Computed values

With MACE-MPA-0 (machine-learned potential), we obtain for NiAs-type CrSb(11-20) surface (t_film = 5.9 Å) a specific surface energy of 0.99 J/m².
Calculations on the (100) surface of BaPtSi3 [I4mm] (4.4 Å film) with r2SCAN meta-GGA yield an E_vac − EF of 3.57 eV.
Calculations on B2 ZrRu [Pm-3m] with DFT (PBEsol) yield a unit-cell parameter a of 3.232 Å. When it is measured, a = 3.25 Å (diffraction).
Calculations on ZnCd3Te4 [P-43m] with LAK (remark: doubtful: it includes the strain energy of another functional's geometry) yield an E_mix (ref. ZnTe and CdTe, both R3m) of 8.671 meV/atom.
Calculations on cubic PdSeS [P213, no. 198] with r2SCAN meta-GGA yield an electronic DOS in a window of about ±0.4 eV centered on the Fermi energy of 0.545 states/eV per atom.
With r2SCAN meta-GGA, we obtain for S at the N position (next to 6 Zr) in cubic ordered Hf0.25Zr0.75N [Pm-3m, no. 221] (site fraction 1/32) (remark: doubtful) a substitutional energy of 2.57 eV.
With DFT (PBEsol), we obtain for monoclinic ordered In0.8Al0.1Ga0.1As [Pm, no. 6] an E_mix (ref. In4GaAs5 and In4AlAs5, both R3m) of 0.533 meV/atom.
With DFT (PBE), we obtain for Sn at the Al position in zincblende AlP (site fraction 1/27) a substitutional energy of 1.95 eV.
Calculations on ilmenite NbLiO3(0001) surface (t_film = 18.9 Å) with DFT-LDA yield an electron affinity of 3.13 eV. As measured, NbLiO3 (R3c) has an electron affinity of 1.5 eV.
With EAM (force field), we obtain for Fe4Co3NiAl8 [Pm-3m] an aggregate shear-wave velocity VS of 2.696 km s⁻¹ and a Debye temperature derived from elastic moduli of 381.8 K.
Calculations on Ga at the C position in minrecordite (ZnCaC2O6) (site fraction 1/8) with r²SCAN+D3(BJ) (remark: doubtful: the cell isn't fully relaxed) yield a substitutional energy of 2.85 eV.
With DFT (PBE), we obtain for cubic Ta2NaO6 [Fd-3m, no. 227] an electronic DOS in a window of about ±0.4 eV centered on the Fermi energy of 0.550 states/eV per atom.
With DFT (PBE), we obtain for the (11-20) surface of Si2CGe [P3m1] (5.2 Å film) an E_vac − EF of 4.60 eV.
Calculations on Heusler SnFeRu2(110) surface (t_film = 8.7 Å) with DFT (PBEsol) yield a specific surface energy of 2.06 J/m².
With r2SCAN meta-GGA, we obtain for delta′-Ti2N(001) surface [I41/amd, no. 141] (t_film = 4.4 Å) an electronic DOS in a window of about ±0.2 eV centered on the Fermi energy of 0.510 states/eV per atom.
Calculations on the (110) surface of rock-salt LuSe [Fm-3m] (9.8 Å film) with DFT (PBEsol) yield a specific surface energy of 0.99 J/m².